Computed values

Task: estimate the DFT (PBEsol) result for PtPdSi2 (Pmn2_1) (+1% strain applied along the [100] axis).
Answer: average volume per atom 14.8 Å³/atom

Task: estimate the PET-OMAD-S (machine-learned potential) result for SnSi2O6 (C2).
Answer: average volume per atom 14.2 Å³/atom

Q: What does PET-OMat-S (machine-learned potential) give for MgCdTe2 (P-4m2) (-1.6% strain applied along the [001] axis)?
A: The average volume per atom is 35.3 Å³/atom.

Task: estimate the PBE+U result for Ca2MnAlO5 (Ima2).
Answer: average volume per atom 12.3 Å³/atom
As measured, it has a volume of 11.87 Å³/atom (diffraction).

Q: What does PBE+U give for Dy2Mn3Sb3O14 (C2/m)?
A: The average volume per atom is 12.5 Å³/atom.

Q: What does SevenNet-0+D3(BJ) (machine-learned potential) give for HfZrS4 (P-3m1) (pressure: 4 GPa)?
A: The average volume per atom is 20.0 Å³/atom.

Task: estimate the DFT (PBE) result for Lu5Co4Ni15C6 (P6/mmm).
Answer: average volume per atom 11.7 Å³/atom

Task: estimate the MEAM (force field) result for MnFe2Co (Pmmm).
Answer: average volume per atom 11.8 Å³/atom

Q: What does DFT (PBE) give for LiBSe2 (P3m1)?
A: The average volume per atom is 18.6 Å³/atom.

Q: What does DFT (r2SCAN) give for Na3Y3Se5S (Cm) (pressure: 2 GPa)?
A: The average volume per atom is 24.0 Å³/atom.

Q: What does DFT (PBE) give for delta-HAlO2 (Pmn2_1) (pressure: 10 GPa)?
A: The average volume per atom is 6.9 Å³/atom.
In the lab, HAlO2 (Pmn21) at ambient pressure shows a volume of 7.05 Å³/atom (diffraction).

Q: What does DFT (PBE) give for YNi2B2C (I4/mmm) (at 15 GPa)?
A: The average volume per atom is 10.1 Å³/atom.

Q: What does DFT (PBEsol) give for Co2NiPt (I4/mmm)?
A: The average volume per atom is 11.7 Å³/atom.

Q: What does r2SCAN+D3(BJ) give for MoReSe4 (P-6m2) (at 3 GPa)?
A: The average volume per atom is 19.3 Å³/atom.

Task: estimate the DFT (PBEsol) result for NaLiSO (P3m1).
Answer: average volume per atom 16.4 Å³/atom

Task: estimate the MACE-MPA-0 (machine-learned potential) result for Mn2Co3Ni3 (P-4m2) (+2% strain applied along the [001] axis).
Answer: average volume per atom 11.5 Å³/atom